We ran PBEsol on a neutral Hf-on-Ba antisite (site 2 of 2) in Ba3HfPb2O9 (P4/mmm) (30-atom cell) and found that its near-Fermi-level density of states (DOS, window half-width ≈ 0.4 eV) is 0.111 states/eV per atom.
When Ni3S2 (R32) is calculated with r²SCAN, the near-Fermi-level density of states (DOS, window half-width ≈ 0.2 eV) is 0.421 states/eV per atom.
When a sheet of 1T-TaSe$_{2}$ (2L) is calculated with optB88-vdW, the near-Fermi-level density of states (DOS, window half-width ≈ 0.2 eV) is 0.587 states/eV per atom.
When SnGeF4 (P21) is calculated with r²SCAN+rVV10+SOC, the theoretical energy gap is 4.03 eV.
When the orthorhombic Ag$_{3}$Sn (100) surface (9.6 Å thin film) is calculated with r²SCAN, the average distance from each atom to its closest neighbor is 2.931 Å, the z$_{max}$ − z$_{min}$ of the slab's atomic positions is 7.376 Å and the shortest nearest-neighbor distance is 2.907 Å.
We ran LDA on a sheet of Bi$_{3}$SbTe$_{6}$ and found that its EA is 4.55 eV.
We ran vdW-DF2 on molybdomenite (PbSeO$_{3}$) and found that its E$_{f}$ is -1.03 eV atom⁻¹. As measured, it has a formation enthalpy of -127.3 kcal/mol, or -1.104 eV/atom (298 K).
When SbPO$_{4}$ (P2$_{1}$/m) is calculated with PBEsol, the lattice constant a is 4.731 Å, the cell length b is 7.290 Å, the lattice constant c is 4.732 Å, the ρ is 4.415 g/cc, the average distance from each atom to its closest neighbor is 1.652 Å and the conventional-cell β is 92.78 deg. Measurements on it find a = 5.103, b = 6.772, c = 4.744 Å (monoclinic layered, 300 K, powder XRD, on the paper's own axes) and a density of 4.45 g/cm³ (X-ray density).